Computed values

r2SCAN predicts that barium substituting for rubidium in Rb2NaFeF6 (space group Fm-3m) (1 out of 8) has a net spin moment of the cell of 19 μB and a largest spin moment on one atom of 4.145 μB.

optB88-vdW gives gallium substituting for palladium in AuPdSn2 (space group P-3m1) (1 out of 9) a density of states within about 0.4 eV of the Fermi level of 0.408 states/eV per atom.

PBEsol gives the CuPt-ordered In0.5Ga0.5As(11-20) surface (space group R3m) (6.2 Å thick film) an ionization potential of 5.0 eV.

HSE06 gives a sheet of GeSb2Se2Te2 (space group R3m) (1 layer) a calculated smallest direct gap of 0.802 eV.

HSE06 predicts that the (010) surface of TiO2 (space group Pnma) (3.8 Å film) has an electron affinity of 3.7 eV. In the lab, TiO2 (phase not stated) shows an electron affinity of 4 eV.

PBE+D3(BJ) gives a 2D slab of Janus SnSSe (space group P3m1) (3-layer) a cleavage energy of 0.4 J/m².

HSE06@PBE predicts that the BaAg2SnSe4(010) surface (space group I222) (3.9 Å thick film) has an electron affinity of 3.7 eV.

r2SCAN gives a neutral Co vacancy (site 1 of 2) in CaZrCo4Si4 (space group C2/m) (30-atom cell) a density of states within about 0.4 eV of the Fermi level of 0.498 states/eV per atom.

PET-OMat-S (machine-learned potential) gives TiSiC2 (space group P3m1) a shear modulus (Hill average) of 78.08 GPa, a Young's modulus (Hill average) of 203.8 GPa, an elastic constant C11 of 313.7 GPa, an elastic constant C12 of 103.4 GPa, an elastic constant C13 of 99.47 GPa and an elastic constant C33 of 334.5 GPa.

PBEsol gives the CoAgAl2(110) surface (space group P4mm) (6.8 Å thick film) a calculated band gap of 0.0 eV.

r2SCAN gives the alpha-WO3(100) surface (space group P4/ncc) (5.3 Å thick film) (remark: doubtful: it includes the strain energy of another functional's geometry) a surface energy of 0.9 J/m².

LDA gives a 2D slab of ordered PbS0.5Se0.5 (remark: doubtful) an ionization potential of 4.5 eV.

PBEsol predicts that a neutral In vacancy (site 1 of 2) in In2GaSb3 (space group P3m1) (24-atom cell, from the pure elements) has a defect formation energy of 2.1 eV.

PBE+D4 predicts that cubic SrCl2 has a volume of 28 Å³ per atom. Measurements on SrCl2 (Fm-3m) find a volume of 28.30 Å³/atom (diffraction).

PBEsol predicts that the PbSn4Te5(110) surface (space group I4/mmm) (9.7 Å thick film) has an electron affinity of 3.9 eV.

PBEsol gives the (010) surface of Fe3CoNi2 (space group C2/m) (3.6 Å film) a net moment of 2.0 μB per atom.